Calculated properties

Task: estimate the HSE06 result for CaAl2Si2-type BaCd2As2 (space group P-3m1).
Answer: calculated bandgap 0.92 eV
In experiments on it, the band gap is 0.73 eV (powder, photoluminescence).

Q: What does G0W0 with spin-orbit coupling give for ordered ZnSe$_{0.25}$S$_{0.75}$ (space group No. 160)?
A: The calculated bandgap is 2.99 eV.

Task: estimate the G0W0 with spin-orbit coupling result for Cs2Hf2O5 (space group C2/m).
Answer: calculated bandgap 6.16 eV

Task: estimate the HSE06 result for In4SiSb2Te (space group I-42m).
Answer: calculated bandgap 0.69 eV

Task: estimate the G0W0 with spin-orbit coupling result for CaLa$_{2}$Se$_{4}$ (space group No. 122).
Answer: calculated bandgap 2.99 eV

Task: estimate the r²SCAN+rVV10 result for CsMn(SCN)3 (space group P21/c).
Answer: calculated bandgap 2.47 eV

Task: estimate the r²SCANh result for Mg$_{8}$Hg$_{3}$SnS$_{12}$ (space group No. 1).
Answer: calculated bandgap 1.79 eV

Q: What does HSE06 give for ZrTaN (space group No. 129)?
A: The calculated bandgap is 0.00 eV.

Q: What does HSE06 give for Sc$_{4}$Ti$_{3}$SnO$_{14}$ (space group No. 166)?
A: The calculated bandgap is 4.31 eV.

Task: estimate the GW (G0W0 from r²SCAN) result for RbErZnSe3 (space group Cmcm) (remark: 4f levels left out).
Answer: calculated bandgap 3.82 eV

Q: What does HSE06 give for Sr3SiO5 (space group I4/mcm)?
A: The calculated bandgap is 5.64 eV.

Q: What does PBEsol give for TaNiGe (space group Pnma)?
A: The calculated bandgap is 0.00 eV.

Task: estimate the HSE06 result for CsNa2F3 (space group Immm).
Answer: calculated bandgap 7.86 eV

Q: What does HSE06 give for BaPdP2O7 (space group Pnma)?
A: The calculated bandgap is 2.73 eV.

Task: estimate the r2SCAN result for Zr$_{3}$P (space group No. 86) (no spin).
Answer: calculated bandgap 0.00 eV

Q: What does HSE06 give for La$_{2}$MgRuO$_{6}$ (space group No. 148)?
A: The calculated bandgap is 1.90 eV.

Q: What does r2SCAN give for BaZn$_{2}$O$_{3}$ (space group No. 63)?
A: The calculated bandgap is 1.90 eV.

Task: estimate the HSE06 with spin-orbit coupling result for Bi$_{2}$SbTe$_{3}$ (space group No. 164).
Answer: calculated bandgap 0.00 eV

Task: estimate the HSE06 result for Ag$_{4}$SnSe$_{5}$ (space group No. 2).
Answer: calculated bandgap 0.00 eV

Q: What does HSE06 give for ZnInAsTe (space group Pca21)?
A: The calculated bandgap is 1.22 eV.

Task: estimate the r²SCAN+rVV10 result for NaTlBi (space group Pnma).
Answer: calculated bandgap 0.00 eV

Task: estimate the HSE06 result for Cu2O (space group Pn-3m).
Answer: calculated bandgap 1.96 eV
In the lab, it shows a band gap of 2.17 eV (cubic, 298 K).

Q: What does HSE06 with spin-orbit coupling give for CdSnSb$_{2}$ (space group No. 122)?
A: The calculated bandgap is 0.00 eV.

Task: estimate the HSE06 result for defect chalcopyrite magnesium gallium selenide.
Answer: calculated bandgap 2.91 eV
As measured, it has a band gap of 2.96 eV (defect chalcopyrite-like, tetragonal, powder, 300 K, UV-Vis-NIR diffuse reflectance).

Q: What does evGW0 give for ordered GaAs$_{0.25}$P$_{0.75}$ (space group No. 215)?
A: The calculated bandgap is 2.15 eV.
Experiment gives GaAs0.25P0.75 (alloy, F-43m) a band gap of 2.12 eV (300 K, indirect, single-crystal epitaxial film, optical measurement).

Q: What does r²SCANh give for Pb$_{16}$HfTi$_{15}$O$_{48}$ (space group No. 225)?
A: The calculated bandgap is 2.63 eV.

Task: estimate the r²SCAN+D4 result for CdZn$_{7}$P$_{8}$Se$_{8}$S$_{16}$ (space group No. 5).
Answer: calculated bandgap 2.15 eV

Task: estimate the HSE06 result for Y2O2(SeO3) (space group P21/c).
Answer: calculated bandgap 5.79 eV

Task: estimate the HSE06 result for CuAu$_{2}$AsS$_{4}$ (space group No. 121).
Answer: calculated bandgap 0.25 eV

Task: estimate the HSE06 result for stibioclaudetite (SbAsO$_{3}$).
Answer: calculated bandgap 4.54 eV

Q: What does HSE06+D3 give for ordered Bi$_{2}$Se$_{0.75}$S$_{2.25}$ (space group No. 2)?
A: The calculated bandgap is 1.63 eV.

Task: estimate the HSE06 result for Rb$_{24}$La$_{7}$VSb$_{16}$O$_{48}$ (space group No. 164).
Answer: calculated bandgap 3.36 eV